First-principles data

PET-OMat-S (machine-learned potential) run on orthorhombic KGe₆ in Cmcm finished: volume per atom = 24.6 Å³/atom
SOGGA run on tetragonal Ti₂Nb₃Ru₅ in P4/mmm finished: volume per atom = 14.8 Å³/atom
HSE12s run on monoclinic ordered In₀.₅Al₀.₅P₀.₅Sb₀.₅ in P2₁/m, -1% (001) biaxial strain finished: volume per atom = 22.4 Å³/atom
GAM run on tetragonal Cu₂HgSnS₄ in I-42m, -3% strain applied along the [100] axis finished: volume per atom = 22.8 Å³/atom
PET-MAD-S 1.6 (machine-learned potential) run on orthorhombic ordered Ga₀.₈Al₀.₂P₀.₄As₀.₆ in Imm2 finished: volume per atom = 21.8 Å³/atom
DFT-HSE06 run on tetragonal La₂Ru₃CoPb₄ in P-4m2 finished: volume per atom = 23.0 Å³/atom
AM05 run on monoclinic BaSP₂O₈ in C2/m finished: volume per atom = 13.4 Å³/atom
DFT-r2SCAN run on tetragonal Ta₃TiO₈ in I-42m finished: volume per atom = 10.6 Å³/atom
BEEF-vdW run on rhombohedral ordered In₀.₄Ga₀.₆P₀.₈Sb₀.₂ in R3m finished: volume per atom = 25.2 Å³/atom
DFT-PBEsol run on orthorhombic VPSe in Immm, +1.5% (001) biaxial strain finished: volume per atom = 15.1 Å³/atom
MACE-MPA-0+D3(BJ) (machine-learned potential) run on cubic K₂TeBr₆, -3% strain applied along the [001] axis finished: volume per atom = 34.0 Å³/atom [measured: unstrained K2TeBr6 (Fm-3m): volume 34.47 Å³/atom (diffraction)]
PET-OMAD-S (machine-learned potential) run on BaPt3Cu2 in P6/mmm, -1.2% uniaxial strain along [0001] finished: volume per atom = 17.6 Å³/atom
DFT-PBEsol run on cubic MgHfPd₂ in Fm-3m finished: volume per atom = 16.6 Å³/atom
DFT-r2SCAN run on hexagonal SnS in P6₃/mmc, at 1.5 GPa finished: volume per atom = 24.0 Å³/atom [measured: SnS (Pnma) at ambient pressure: volume 24.31 Å³/atom (diffraction)]
HSE06+D3 run on C6H8O5 in P2/c, at 2 GPa finished: volume per atom = 7.6 Å³/atom [measured: C6H8O5 (P2/c) at ambient pressure: volume 8.54 Å³/atom (203 K, diffraction)]
DFT-r2SCAN run on tetragonal Ti₃Fe₄Ga in P4/mmm finished: volume per atom = 12.4 Å³/atom
rVV10 run on monoclinic MoOF₄ in C2/c finished: volume per atom = 14.6 Å³/atom [measured: MoOF4 (P21/c): volume 15.25 Å³/atom (diffraction)]
HISS run on MoReGaC in P-3m1 finished: volume per atom = 12.9 Å³/atom
DFT-r2SCAN run on MgSiSbAs in I212121 finished: volume per atom = 26.6 Å³/atom
PET-OMat-S (machine-learned potential) run on tetragonal Co₄Al₃Si in P4/mmm, at 10 GPa finished: volume per atom = 10.8 Å³/atom
DFT-PBEsol run on rhombohedral Al₅N₂PAs₂ in R3m, R3m chemical order, 40% hetero-pairs finished: volume per atom = 16.9 Å³/atom
r2SCAN+SOC run on orthorhombic RhCu₅ in Cmmm finished: volume per atom = 11.9 Å³/atom
DFT-r2SCAN run on orthorhombic ordered In₀.₅Ga₀.₅Te in I222, at 1 GPa finished: volume per atom = 29.9 Å³/atom
SevenNet-0 (machine-learned potential) run on hexagonal SrHOCl in P6₃mc finished: volume per atom = 19.3 Å³/atom